{"formula": "cubic calcium difluoride", "case": "(001) in-plane biaxial strain of -2%", "xc": "DFT (PBEsol)", "remark": "without LO-TO splitting", "highest zone-center phonon [cm-1]": 343, "measured": "unstrained CaF2 (fluorite, Fm-3m): highest zone-centre phonon 323 cm⁻¹ (single crystal, 300 K, Raman spectroscopy)"}
{"formula": "IrAu", "sg": "Pm-3m", "xc": "BLYP", "remark": "without LO-TO splitting", "highest zone-center phonon [cm-1]": 147}
{"formula": "Zr2TaHfN4", "sg": "P-6m2, #187", "xc": "DFT (PBEsol)", "remark": "without LO-TO splitting", "highest zone-center phonon [cm-1]": 663}
{"formula": "α-elemental tin", "sg": "Fd-3m, #227", "case": "(001) in-plane biaxial strain of -0.5%", "xc": "DFT (PBEsol)", "remark": "without LO-TO splitting", "highest zone-center phonon [cm-1]": 185, "measured": "Sn (alpha (diamond cubic), Fd-3m): highest zone-centre phonon 196.7 cm⁻¹ (film, 300 K, Raman mapping)"}
{"formula": "indium(III) fluoride", "sg": "R-3c, #167", "xc": "PET-OMAD-S (machine-learned potential)", "remark": "without LO-TO splitting", "highest zone-center phonon [cm-1]": 585}
{"formula": "2H-copper(I) gallium oxide", "sg": "P63/mmc, #194", "xc": "PET-OMAD-S (machine-learned potential)", "remark": "without LO-TO splitting", "highest zone-center phonon [cm-1]": 744, "measured": "CuGaO2 (rhombohedral delafossite, R-3m): highest zone-centre phonon 729 cm⁻¹ (Raman spectroscopy)"}
{"formula": "InAuPdSb", "sg": "P3m1, #156", "xc": "r2SCAN meta-GGA", "remark": "without LO-TO splitting", "highest zone-center phonon [cm-1]": 177}
{"formula": "hexagonal close-packed titanium", "case": "under 3 GPa pressure", "xc": "r2SCAN meta-GGA", "remark": "without LO-TO splitting", "highest zone-center phonon [cm-1]": 184}
{"formula": "TiSi2C3", "sg": "I-4m2, #119", "xc": "DFT-LDA", "remark": "without LO-TO splitting", "highest zone-center phonon [cm-1]": 832}
{"formula": "CdZnSSe", "sg": "R3m", "xc": "PET-OMAD-S (machine-learned potential)", "remark": "without LO-TO splitting", "highest zone-center phonon [cm-1]": 276}
{"formula": "TiRhAl2", "sg": "P4/mmm, #123", "xc": "PW91", "remark": "without LO-TO splitting", "highest zone-center phonon [cm-1]": 369}
{"formula": "ReSTe", "sg": "F-43m, #216", "xc": "PET-OMAD-S (machine-learned potential)", "remark": "without LO-TO splitting", "highest zone-center phonon [cm-1]": 427}
{"formula": "NbTi3N4", "sg": "Cmmm, #65", "xc": "GFN1-xTB (tight binding)", "remark": "without LO-TO splitting", "highest zone-center phonon [cm-1]": 511}
{"formula": "c-boron nitride", "xc": "DFT (PBEsol)", "remark": "without LO-TO splitting", "highest zone-center phonon [cm-1]": 1048, "measured": "highest zone-centre phonon 1054 cm⁻¹"}
{"formula": "ScInGaN3", "sg": "P3m1, #156", "xc": "DFT (PBEsol)", "remark": "without LO-TO splitting", "highest zone-center phonon [cm-1]": 619}
{"formula": "alpha-magnesium dihydride", "sg": "P42/mnm, #136", "xc": "DFT (PBEsol)", "remark": "without LO-TO splitting", "highest zone-center phonon [cm-1]": 1485}